Calculated properties

Zr4Co7Si6 (space group Im-3m, No. 229) by r2SCAN => volume 13.4 Å³/atom
orthorhombic barium germanate by r2SCAN => volume 17.1 Å³/atom
Fe3Pt4Ga (space group P4/mmm, No. 123) by r2SCAN => volume 14.1 Å³/atom
YTa2Ru3 (space group P-3m1, No. 164) by r2SCAN => volume 16.8 Å³/atom
LaRhO3 (space group Pnma) by r2SCAN => volume 12.5 Å³/atom; vs expt.: volume = 12.43 Å³/atom (294 K, diffraction)
CdInAsS (space group R3m) by HSE06 => volume 27.1 Å³/atom
Pd5Cd2In (space group I4/mmm, No. 139) by r²SCAN+rVV10 => volume 16.2 Å³/atom
Zr2N (space group P-31m, No. 162) by r2SCAN => volume 16.0 Å³/atom
tetragonal lanthanum vanadate by HSE06+D3 => volume 14.8 Å³/atom; vs expt.: LaVO4 (P21/c): volume = 13.90 Å³/atom (293 K, diffraction)
La4Pt3Ag (space group Pmm2, No. 25) by r2SCAN => volume 26.1 Å³/atom
Sc7P3 (space group P6_3mc, No. 186) by r²SCAN+rVV10 => volume 19.6 Å³/atom
CsSrBr3 (cesium strontium bromide) (space group Pnma, No. 62) by r2SCAN => volume 41.1 Å³/atom
CuCd2GaS4 (space group Cm, No. 8) by r2SCAN => volume 22.6 Å³/atom
YNi2B2C (yttrium nickel borocarbide) (space group I4/mmm, No. 139) by PBEsol => volume 10.6 Å³/atom
Li2BaPbO4 (space group I-42m) by r2SCAN => volume 14.5 Å³/atom
ScZr7 (space group Immm, No. 71) by r2SCAN => volume 23.5 Å³/atom
Pd4Au3 (space group R-3m) by r2SCAN => volume 16.1 Å³/atom
HfSi (space group Cmcm) by r2SCAN => volume 16.9 Å³/atom; vs expt.: HfSi (Pnma): volume = 16.97 Å³/atom (diffraction)
YCo2Si2 (space group I4/mmm, No. 139) by r2SCAN => volume 14.4 Å³/atom
Sc2Zr3N4 (space group P-3m1, No. 164) by r2SCAN => volume 13.4 Å³/atom
TiTe5 (space group Cmcm, No. 63) by optB86b-vdW => volume 31.4 Å³/atom
RbInTe2 (space group I4/mcm, No. 140) by r2SCAN => volume 37.4 Å³/atom
K2PaF7 (potassium heptafluoroprotactinate(V)) (space group C2/c, No. 15) by r²SCAN+rVV10 => volume 14.8 Å³/atom; vs expt.: volume = 15.44 Å³/atom (diffraction)
Cs2NaBiCl6 (space group Fm-3m) by r2SCAN => volume 32.2 Å³/atom; vs expt.: volume = 31.87 Å³/atom (298 K, diffraction)
B2 LuMg (space group Pm-3m) by r2SCAN => volume 25.7 Å³/atom; vs expt.: volume = 25.33 Å³/atom (diffraction)
TlSmTe2 (space group R-3m, No. 166) by r²SCANh => volume 36.0 Å³/atom
In (space group I4/mmm) by PBEsol => volume 25.6 Å³/atom; vs expt.: volume = 26.02 Å³/atom (diffraction)
Ca3Re4Ge4 (space group I-43m, No. 217) by PBEsol => volume 20.7 Å³/atom
LuZnGaO4 (space group R3m, No. 160) by r²SCANh => volume 11.9 Å³/atom
OsGe (space group P2_13, No. 198) by r2SCAN => volume 14.7 Å³/atom
Sc3Bi2Te (space group C2/m, No. 12) by r²SCAN+rVV10 => volume 26.2 Å³/atom
Mg2Al2Se3S2 (space group P-3m1, No. 164) by rev-vdW-DF2 => volume 22.2 Å³/atom